With r2SCAN, we obtain for TiScN2 in #141 an average volume per atom of 10.3 A^3/atom.
Calculations on CrRhO3 in R3c with PBE yield an average volume per atom of 10.3 A^3/atom.
Calculations on OsSmLi in #129 (spin-paired calculation) with r2SCAN yield an average volume per atom of 21.4 A^3/atom.
With r2SCAN, we obtain for CsMgTaO4 in I-4 an average volume per atom of 22.1 A^3/atom.
Calculations on La4LiB3N6 in #229 with PBE yield an average volume per atom of 14.4 A^3/atom.
Calculations on LuC in #221 with r2SCAN yield an average volume per atom of 18.4 A^3/atom.
Calculations on CsTmS2O8 in #164 with r2SCAN yield an average volume per atom of 18.1 A^3/atom.
With HSE06, we obtain for BaMg2F6 in P-31m an average volume per atom of 15.1 A^3/atom.
In experiments on TiB (Pnma), the volume is 10.67 Å³/atom (diffraction). With PBE, we obtain for FeB-type TiB an average volume per atom of 10.7 A^3/atom.
Measurements on NaVO3 (Pnma) find a volume of 13.85 Å³/atom (diffraction). With PBE, we obtain for NaVO3 in Pnma an average volume per atom of 14.7 A^3/atom.
Calculations on Fe4CaB4 in #86 with PBE yield an average volume per atom of 10.4 A^3/atom.
Calculations on chalcopyrite MgGeP2 with r²SCANh yield an average volume per atom of 21.9 A^3/atom.
Calculations on Pt3Na6H10 in #139 with r2SCAN yield an average volume per atom of 14.2 A^3/atom.
With PBE, we obtain for Cu2MgScSe4 in I-42m an average volume per atom of 24.4 A^3/atom.
With r²SCAN+rVV10, we obtain for PtLaBr in #129 an average volume per atom of 25.1 A^3/atom.
Calculations on Mn2Fe2PtZn in P4/nmm with r2SCAN yield an average volume per atom of 13.5 A^3/atom.
With PBE, we obtain for BaZn(CO3)2 in R-3c an average volume per atom of 12.9 A^3/atom.
Calculations on Tl2CO3·H2O in P1 with r2SCAN yield an average volume per atom of 15.4 A^3/atom.
Experiment gives Ga2Y (P6/mmm) a volume of 21.05 Å³/atom (diffraction). With r2SCAN, we obtain for Ga2Y in #191 an average volume per atom of 20.8 A^3/atom.
Calculations on PtRbCsAs2 in #63 with r2SCAN yield an average volume per atom of 32.2 A^3/atom.
With r2SCAN, we obtain for Ir2BaSi2 in #139 an average volume per atom of 20.5 A^3/atom.
Calculations on Li7N2F in #5 with HSE06 yield an average volume per atom of 10.6 A^3/atom.
Calculations on Fe2MnO2F4 in #136 with HSE06+D3 yield an average volume per atom of 11.4 A^3/atom.
With PBE, we obtain for Li4Si in #166 an average volume per atom of 15.1 A^3/atom.
Calculations on AgYB4S8 in #5 with r2SCAN yield an average volume per atom of 17.3 A^3/atom.
With r²SCAN+rVV10, we obtain for InKBr2 in #63 an average volume per atom of 33.2 A^3/atom.
Calculations on MgZn2P2 in P-3m1 with PBE yield an average volume per atom of 17.6 A^3/atom.
With r2SCAN, we obtain for Sr4O9P2 in #121 an average volume per atom of 15.4 A^3/atom.
Calculations on TiFe2P2 in P-3m1 with r2SCAN yield an average volume per atom of 13.5 A^3/atom.
Calculations on Co2Ca2Si in #71 with r2SCAN yield an average volume per atom of 18.6 A^3/atom.
Measurements on Ba2CoO4 (P21/c) find a volume of 16.64 Å³/atom (293 K, diffraction). Calculations on Ba2CoO4 in C2/m with r²SCAN+U yield an average volume per atom of 17.1 A^3/atom.
With r²SCAN+U, we obtain for MoTaRa2O6 in #225 an average volume per atom of 14.4 A^3/atom.